Simulation summary

Ti4NbMo3Fe4 (P2/m) (at 16 GPa) was studied in DFT (PBEsol), where its volume equals 13.4 Å³ per atom.
Within SevenNet-l3i5 (machine-learned potential), double perovskite LiLa<sub>2</sub>RuO<sub>6</sub> is found to have a volume of 12.7 Å³ per atom. In the lab, LiLa2RuO6 (P21/c) shows a volume of 12.20 Å³/atom (diffraction).
Within r2SCAN meta-GGA, Bi<sub>2</sub>TaNbO<sub>8</sub> (P2/c, monoclinic) is found to have a volume of 15.7 Å³ per atom.
Ga2InB2As5 (Imm2) was studied in DFT (PBEsol), where its formation energy equals -0.02 eV per atom.
alpha-Ga<sub>2</sub>O<sub>3</sub> (under biaxial strain of -2.4% in the (10-10) plane) was studied in HSE06 hybrid DFT, where its calculated smallest direct gap equals 5.038 eV, its energy relative to the unstrained cell equals 14.51 meV/atom and its mean in-plane stress, positive in tension equals -9.940 GPa. When unstrained Ga2O3 (α (corundum), R-3c) is measured, the smallest direct gap is 5.3 eV.
Mo2Ti3Hf2N7 (R3m) (on the lattice of Cr2Ti3Hf2N7) was studied in r²SCAN+rVV10, where its density of states within about 0.4 eV of the Fermi level equals 0.433 states/eV per atom.
Within DFT (PBEsol), VW<sub>3</sub> (Immm, orthorhombic) (under biaxial strain of -0.8% in the (010) plane) is found to have a volume of 14.9 Å³ per atom.
Within DFT (PBEsol), BaVCl<sub>6</sub> (R-3, rhombohedral) is found to have a net magnetic moment of 0.12 μB per atom.
Ba<sub>3</sub>Lu<sub>2</sub>S<sub>6</sub> (I4/mmm, tetragonal) was studied in LAK, where its hole mass (harmonic mean over directions) equals 0.759 m_e.
Within r2SCAN meta-GGA, Hf2GaC (R3m) (at 2 GPa) is found to have a lattice constant a of 3.252 Å, a lattice constant c of 21.02 Å, a density of 11.35 g/cm³, a mean distance to the nearest neighbour of 2.419 Å, a shortest distance from Hf to its first shell of neighbours of 2.235 Å and a longest distance from Hf to its first shell of neighbours of 2.274 Å.
Within AK13, HfO2 (Pca21) (+1.12% shear strain between [010] and [001]) is found to have a calculated smallest direct gap of 5.339 eV. Measurements on unstrained HfO2 (phase not stated) find a smallest direct gap of 5.9 eV.
Ni<sub>2</sub>AlIn (Pmma, orthorhombic) (+1.2% shear, axes [010] and [100]) was studied in r2SCAN meta-GGA, where its calculated band gap equals 0.00 eV.
CsLuZnF<sub>6</sub> (P312, trigonal) (lattice parameters set to CsScZnF<sub>6</sub> values) was studied in DFT (PBEsol), where its bulk modulus equals 42 GPa.
Within r2SCAN meta-GGA, AuCuO (P2<sub>1</sub>/m, monoclinic) (under biaxial strain of +0.5% in the (100) plane) is found to have a volume of 15.1 Å³ per atom.
Within DFT (PBEsol), KNbS<sub>2</sub> (P-6m2, hexagonal) is found to have a volume of 19.5 Å³ per atom. In experiments on KNbS2 (P63/mmc), the volume is 19.65 Å³/atom (diffraction).
Within DFT (PBEsol), ZrTiMn<sub>2</sub>Co<sub>2</sub> (Pc, monoclinic) is found to have a density of states within about 0.4 eV of the Fermi level of 1.302 states/eV per atom, a spin polarisation near the Fermi level of -2.04 %, a largest spin moment on one atom of 0.748 μB and an energy relative to the P-4m2 order of -6.364 meV/atom.
Within r²SCANh, MgZnGeSiAs<sub>4</sub> (I-4, tetragonal) is found to have a calculated smallest direct gap of 1.806 eV.
Within PBEsol+SOC, NaMnAsO4 (I-4) (spins parallel) is found to have a largest spin moment on one atom of 4.324 μB and a largest orbital moment on one atom, in size of 0.001 μB.
A nanosheet of SnInBiTe<sub>4</sub> (uniaxial Δa/a<sub>0</sub> = +1%, with a the shortest lattice vector) was studied in DFT (PBEsol) (remark: doubtful), where its ionization potential equals 5.11 eV.
Within r2SCAN meta-GGA, Ta<sub>4</sub>TiC<sub>5</sub> (R-3m, rhombohedral) is found to have a volume of 10.9 Å³ per atom.
U (Im-3m) was studied in PET-OMat-S (machine-learned potential) (remark: doubtful: the cell is unstable against strain in DFT), where its elastic constant C11 equals 33.24 GPa, its elastic constant C12 equals 137.9 GPa and its elastic constant C44 equals 19.92 GPa.
In<sub>3</sub>Se<sub>2</sub>S (P3m1, trigonal) was studied in MS-PBEl, where its hole mass (harmonic mean over directions) equals 0.311 m_e.
Y2Cr2CSi2 (C2/m) was studied in r2SCAN meta-GGA, where its lattice constant a equals 10.54 Å, its lattice constant b equals 3.722 Å, its lattice constant c equals 6.972 Å, its density equals 5.222 g/cm³, its mean distance to the nearest neighbour equals 2.233 Å and its β of the conventional cell equals 125.6 °.
Within SevenNet-l3i5+D3(BJ) (machine-learned potential), C<sub>10</sub>H<sub>8</sub>N<sub>2</sub>O<sub>2</sub>Te (P-1, triclinic) (remark: doubtful: it relaxed to a cell whose proportions differ from the given one's by over 8%; without LO-TO splitting) is found to have a highest zone-center phonon frequency of 3157 cm⁻¹.
Within DFT (PBEsol), Na<sub>4</sub>TaNb<sub>3</sub>N<sub>8</sub> (P-4, tetragonal) is found to have a volume of 15.5 Å³ per atom.
Within r2SCAN meta-GGA, InB3N3Sb (Cm) is found to have a volume of 16.5 Å³ per atom.
Within DFT (PBEsol), Ba6Zn2GaIn3 (Immm) is found to have a volume of 34.3 Å³ per atom.
Within DFT (PBEsol), wurtzite CdTe (P63mc) (+3% shear strain between [0001] and [11-20]) is found to have a mean electron effective mass of 0.06 electron masses. Experiment gives unstrained CdTe (phase not stated) an electron mass of 0.096 m_e (zone-centre band edge, estimated for 0 K).
Na<sub>3</sub>AlF<sub>6</sub> (I4/mmm, tetragonal) was studied in r2SCAN meta-GGA, where its mean electron effective mass equals 0.63 electron masses.
Fe<sub>5</sub>Pt<sub>4</sub>Ni<sub>4</sub> (I4/m, tetragonal) (at a pressure of 8 GPa) was studied in r2SCAN meta-GGA, where its net magnetic moment equals 1.48 μB per atom.
YScAl<sub>2</sub>N<sub>4</sub> (R3m, rhombohedral) was studied in SevenNet-l3i5 (machine-learned potential), where its elastic constant C44 equals 108.0 GPa, its Poisson's ratio (Hill average) equals 0.298, its longitudinal speed of sound in a polycrystal equals 8.149 km/s, its transverse speed of sound in a polycrystal equals 4.370 km/s and its elastic Debye temperature equals 659.0 K.
WCo<sub>3</sub>Si<sub>5</sub> (I-4m2, tetragonal) (under biaxial strain of +0.8% in the (001) plane) was studied in DFT (PBEsol), where its density of states within about 0.2 eV of the Fermi level equals 0.281 states/eV per atom, its energy relative to the unstrained cell equals 1.529 meV/atom and its mean in-plane stress, positive in tension equals 2.443 GPa.